First-principles data

- ZrHfO4 (space group P-3m1): DFT-LDA average volume per atom 13.2 Å³/atom
- In5ScN6 (space group R3): DFT (PBEsol) average volume per atom 15.3 Å³/atom
- CaCoNiAs2 (space group I-4m2), -1% biaxial strain in the (110) plane: MACE-MPA-0 (machine-learned potential) average volume per atom 16.4 Å³/atom
- wurtzite GaN (space group P63mc), -1% uniaxial strain along [0001]: DFT (r2SCAN) average volume per atom 11.4 Å³/atom; vs experiment: unstrained GaN (P63mc): volume 11.52 Å³/atom (diffraction)
- Tl2SnCl6 (space group Fm-3m), at 1 GPa: DFT (PBEsol) average volume per atom 25.5 Å³/atom; vs experiment: Tl2SnCl6 (Fm-3m) at ambient pressure: volume 27.53 Å³/atom (diffraction)
- LiCaSn2 (space group F-43m): MACE-MPA-0 (machine-learned potential) average volume per atom 27.0 Å³/atom
- SrHfCu10 (space group P6/mmm), (10-10)-plane biaxial strain: -1.5%: DFT (PBEsol) average volume per atom 13.9 Å³/atom
- HfNbO4 (space group I41/a): SevenNet-0 (machine-learned potential) average volume per atom 11.3 Å³/atom
- NaPd2O3 (space group R-3m): DFT (PBEsol) average volume per atom 14.5 Å³/atom
- SnSi2Ge3 (space group P3m1), uniaxial strain ε = +0.8% along [1-100]: DFT (PBEsol) average volume per atom 23.8 Å³/atom
- CoCdZn2O4 (space group Pm): MACE-MPA-0 (machine-learned potential) average volume per atom 13.4 Å³/atom
- Ga3AlN4 (space group Pm): GFN1-xTB (tight binding) average volume per atom 12.8 Å³/atom
- Fe4CoPtNi2 (space group P4mm): EAM (force field) (remark: doubtful: it relaxed to a cell whose proportions differ from the given one's by over 8%) average volume per atom 11.6 Å³/atom
- graphite (carbon) (space group P63/mmc), (0001)-plane biaxial strain: +3%: GFN1-xTB (tight binding) average volume per atom 9.0 Å³/atom; vs experiment: unstrained C (P63/mmc): volume 8.82 Å³/atom (diffraction)
- SnC2O6 (space group C222), under 2.5 GPa pressure: SCAN average volume per atom 10.0 Å³/atom
- GeSi5 (space group C2/m), +1.2% biaxial strain in the (100) plane: Tersoff (force field) average volume per atom 20.7 Å³/atom
- YSc2N3 (space group C2/m), C2/m ordering, 44% unlike pairs: PET-OMAD-S+D3(BJ) (machine-learned potential) average volume per atom 11.9 Å³/atom
- elemental manganese (space group Fm-3m): SevenNet-l3i5 (machine-learned potential) average volume per atom 10.8 Å³/atom; vs experiment: Mn (I-43m): volume 12.21 Å³/atom (298 K, diffraction)
- KLaSn2S6 (space group P4/mmm): WC average volume per atom 25.2 Å³/atom
- ScInN2 (space group R-3m), +0.8% biaxial strain in the (0001) plane: PET-OMat-S+D3(BJ) (machine-learned potential) average volume per atom 12.1 Å³/atom
- rock-salt magnesium monosulfide, (001)-plane biaxial strain: +3%: PBE+D3 average volume per atom 18.3 Å³/atom; vs experiment: unstrained MgS (Fm-3m): volume 17.61 Å³/atom (diffraction)
- tetrabromogermane (space group P21/c), (001)-plane biaxial strain: +1.5%: rev-vdW-DF2 average volume per atom 35.0 Å³/atom; vs experiment: unstrained GeBr4 (P21/c): volume 34.68 Å³/atom (93 K, diffraction)
- In3GaSb3As (space group Amm2): DFT (PBEsol) average volume per atom 31.5 Å³/atom
- fcc elemental potassium: PET-MAD-S 1.6 (machine-learned potential) average volume per atom 76.7 Å³/atom; vs experiment: K (Im-3m): volume 71.77 Å³/atom (66 K, diffraction)